InGaS2 (No. 156), lattice parameters set to InGaSe2 values
functional: r2SCAN+D3(BJ)
calculated bandgap: 0.96 eV

Pt2SSe3 (No. 2)
functional: PBE+D3(BJ)
cell volume per atom: 19.2 Å^3/atom

Co3NiSi8 (No. 65), [100] axis strained uniaxially by -1%
functional: GFN1-xTB (tight binding)
cell volume per atom: 13.9 Å^3/atom

bcc In
functional: PBEsol
cell volume per atom: 26.1 Å^3/atom
expt.: In (I4/mmm): volume 25.49 Å³/atom (diffraction)

Ge5SiN8 (No. 6), (001)-plane biaxial strain: -3.6%
functional: PET-OMat-S (machine-learned potential)
E(ε) − E(0): 37.28 meV per atom
mean in-plane stress (negative in compression): -13.91 GPa

TiSiO4 (F-43m)
functional: MACE-MPA-0+D3(BJ) (machine-learned potential)
remark: without LO-TO splitting
top zone-centre optical mode: 1019 1/cm

Pb2Ge2Se3Te3 (No. 8), +4.5% strain along the [010] axis, no transverse cell relaxation
functional: LDA
average distance from each atom to its closest neighbor: 2.780 Å
minimum first-shell coordination distance d_min of Te: 2.759 Å
longest Te bond length in the first coordination shell: 3.248 Å

NbCuBr2F (No. 10)
functional: AM05+U
remark: doubtful: a missing or small moment may come from starting with too little spin, or none
electronic DOS in a window of about ±0.2 eV centered on the Fermi energy: 0.848 states/eV per atom

In6BAs7 (No. 160)
functional: GFN1-xTB (tight binding)
minimum optical phonon frequency ω_min at the Γ point (imaginary modes negative): -46.74 1/cm

NbTaC2 (No. 123)
functional: LDA (VWN)
electronic DOS in a window of about ±0.2 eV centered on the Fermi energy: 0.342 states/eV per atom
average Fermi velocity: 8.519 10⁵ m/s

double perovskite Cs2CuBiCl6 (No. 225)
functional: PBE+D3
effective mass of electrons: 0.38 mₑ

ZrSnSe4, two-dimensional structure, ε_biax = +1.5% in plane
functional: r2SCAN
minimum optical phonon frequency ω_min at the Γ point (imaginary modes negative): 25.74 1/cm

TiNbO4 (No. 119)
functional: PBE
lattice constant a: 3.925 Å
cell parameter along the c axis: 9.784 Å
mass per unit volume: 4.511 g cm⁻³
average distance from each atom to its closest neighbor: 2.006 Å

rock-salt SnSb, [001] axis strained uniaxially by -1%
functional: SCAN
cell volume per atom: 28.4 Å^3/atom
expt.: unstrained SnSb (Fm-3m): volume 28.79 Å³/atom (diffraction)

Al3GaP4 (No. 215), [001] axis strained uniaxially by +1.5%
functional: PBEsol
remark: without LO-TO splitting
top zone-centre optical mode: 433 1/cm

CaCdBr4 (No. 10)
functional: PBE+D4
enthalpy of formation: -1.70 eV/atom

TaVMoO8 (No. 8), [001] axis strained uniaxially by +1%
functional: HSE06
calculated bandgap: 2.32 eV

θ-TaN
functional: PBE
cell volume per atom: 11.0 Å^3/atom
expt.: volume 10.78 Å³/atom (diffraction)

TiNi15Al4 (No. 123)
functional: LDA
remark: doubtful
electronic DOS in a window of about ±0.4 eV centered on the Fermi energy: 0.800 states/eV per atom

Co2VSi (Fm-3m)
functional: PBE
B0: 221 GPa

NbW3C2N2 (No. 25), +2% equibiaxial strain in (001), other strain components zero
functional: PBEsol
electronic DOS in a window of about ±0.2 eV centered on the Fermi energy: 0.245 states/eV per atom
E(ε) − E(0): 24.04 meV per atom
mean in-plane stress (negative in compression): 17.98 GPa

CaLaAl2O6 (No. 225)
functional: PBE
minimum optical phonon frequency ω_min at the Γ point (imaginary modes negative): -32.61 1/cm

Ga2Al3P4As (No. 160)
functional: LDA
calculated bandgap: 1.30 eV

PbIn2O4 (No. 40)
functional: r2SCAN
cell volume per atom: 18.5 Å^3/atom